Task: estimate the HSE result for Ti2FeB6 in R-3m, No. 166.
Answer: calculated electronic band gap 0.00 eV

Q: What does HISS give for Sc2IrAg in Fm-3m (on the lattice of Sc2IrCu)?
A: The calculated electronic band gap is 0.00 eV.

Task: estimate the vdW-DF-cx result for WMo2O8 in P-3m1, No. 164 (ε_biax = -3% in the (0001) plane).
Answer: calculated electronic band gap 0.00 eV

Q: What does r2SCAN+SOC give for WMo3 in Cmmm?
A: The calculated electronic band gap is 0.00 eV.

Q: What does SG4 give for tetragonal scheelite BiVO4 in I41/a?
A: The calculated electronic band gap is 2.06 eV.

Q: What does vdW-DF-C09 give for MoIr2CuAl4 in P4mm, No. 99?
A: The calculated electronic band gap is 0.00 eV.

Q: What does DFT-LDA give for L12 TaRh3 in Pm-3m (-2.4% uniaxial strain along [110])?
A: The calculated electronic band gap is 0.00 eV.

Task: estimate the r²SCAN result for CsAuO2 in Cmcm, No. 63.
Answer: calculated electronic band gap 2.00 eV

Task: estimate the evGW0@r2SCAN result for CuAl2AsSe2 in I-4m2.
Answer: calculated electronic band gap 1.59 eV

Q: What does HSE give for CdAlPSe in R3m, No. 160?
A: The calculated electronic band gap is 2.36 eV.

Q: What does rev-vdW-DF2 give for NbMoRu in P4/nmm, No. 129?
A: The calculated electronic band gap is 0.00 eV.

Task: estimate the rev-vdW-DF2 result for Ti2RuZn in P4/mmm, No. 123 (-2% uniaxial deformation along [001]).
Answer: calculated electronic band gap 0.00 eV

Q: What does HSE give for Sc3AlO in Pm-3m, No. 221?
A: The calculated electronic band gap is 0.00 eV.

Task: estimate the PBE0 result for IrAsS in P213, No. 198 (at the lattice parameters of IrSbS).
Answer: calculated electronic band gap 3.07 eV

Task: estimate the WC result for wurtzite InP (-0.75% uniaxial deformation along [1-100]).
Answer: calculated electronic band gap 0.59 eV
As measured, InP (P63mc) has a band gap of 1.42 eV (nanostructure, 300 K, photoluminescence).

Task: estimate the BLYP result for ordered Sr0.75Ca1.25As in C2, No. 5.
Answer: calculated electronic band gap 0.00 eV

Task: estimate the evGW0@r2SCAN result for SnSi7 in Cm (+1.6% biaxial strain in the (001) plane, other dimensions held).
Answer: calculated electronic band gap 0.90 eV

Task: estimate the HSE result for CaAgN in P42/mmc, No. 131.
Answer: calculated electronic band gap 1.22 eV

Q: What does r²SCAN give for NiSbO2 in C2221, No. 20 (+3% axial strain along [100] at fixed cross-section)?
A: The calculated electronic band gap is 0.00 eV.

Task: estimate the HSEsol result for Ca2ScSe3 in C2/m, No. 12.
Answer: calculated electronic band gap 0.00 eV

Task: estimate the DFT-LDA result for PdAuZn in I4mm, No. 107 (ε_biax = +2.25% in the (001) plane).
Answer: calculated electronic band gap 0.00 eV

Q: What does rVV10 give for MgHg3S2Te2 in Pm, No. 6 (ε_biax = +1.6% in the (001) plane)?
A: The calculated electronic band gap is 0.00 eV.

Task: estimate the HSE06+D3(BJ) result for GaSb3SeTe5 in Pm, No. 6.
Answer: calculated electronic band gap 0.00 eV

Task: estimate the GW (G₀W₀@HSE06) result for ZrPbO4 in I41md.
Answer: calculated electronic band gap 2.39 eV